Calculated properties

## carbon tetrabromide (space group I-42m)
HSE06+D3 results
volume: 33.5 Å³/atom
measured: CBr4 (C2/c): volume 31.88 Å³/atom (diffraction)

## Ca2Pd2Zn (space group Immm)
BLYP results
density of states within about 0.2 eV of the Fermi level: 0.413 states/eV per atom

## AuPd2Nb (space group R-3m)
r2SCAN results
density of states within about 0.2 eV of the Fermi level: 0.699 states/eV per atom
mean Fermi velocity: 5.507 10⁵ m/s
shear modulus (Hill average): 42.78 GPa
Young's modulus (Hill average): 118.4 GPa
elastic constant C11: 232.6 GPa
elastic constant C12: 158.9 GPa

## Sc2MnAgC (space group P4/mmm)
r2SCAN results
formation energy: -0.46 eV/atom

## Ga2PAs (space group P3m1)
PBEsol results
computed band gap: 0.74 eV
measured: Ga2PAs (alloy, F-43m): band gap 2.0 eV (300 K)

## GaZnMn2 (space group I4/mmm)
HSE06 results
remark: doubtful: it includes the strain energy of another functional's geometry
formation energy: 0.28 eV/atom

## Ba3N2 (space group P-3m1)
PBEsol results
volume: 28.7 Å³/atom

## SnLa2Br2 (space group R-3m)
optB88-vdW results
formation energy: -1.65 eV/atom

## La2Au4Zn2AlGa (space group C222), +5.4% shear strain between [100] and [010]
HSE06 results
computed band gap: 0.00 eV

## Bi2MgO6 (space group C2/m)
PBEsol+U results
computed band gap: 0.00 eV
measured: Bi2MgO6 (P42/mnm): band gap 1.8 eV (approximate, n-type conducting)

## PbHg2S3 (space group Cc)
HSE06 results
computed smallest direct gap: 2.169 eV
median energy of the optical transitions: 4.986 eV

## CsInBiH (space group P3m1)
rev-vdW-DF2 results
volume: 33.2 Å³/atom

## MoVS2Se2 (space group R3m), -1.6% equibiaxial strain in (0001)
r2SCAN+D3(BJ) results
lattice constant a: 3.191 Å
lattice constant c: 37.69 Å
density: 5.531 g/cm³
mean distance to the nearest neighbour: 2.407 Å
shortest distance from S to its first shell of neighbours: 2.333 Å
longest distance from S to its first shell of neighbours: 2.394 Å

## tungsten trioxide (space group P4/nmm), shear strain of +2.25% between the [100] and [001] directions
r2SCAN50 results
computed smallest direct gap: 4.726 eV
measured: unstrained WO3 (P21/c): smallest direct gap 3.5 eV (direct optical gap, photoelectrochemical)

## Mg4Co (space group Ibam)
PBEsol results
volume: 19.3 Å³/atom

## VTe3 (space group Cmcm), 1 GPa
rev-vdW-DF2 results
volume: 24.0 Å³/atom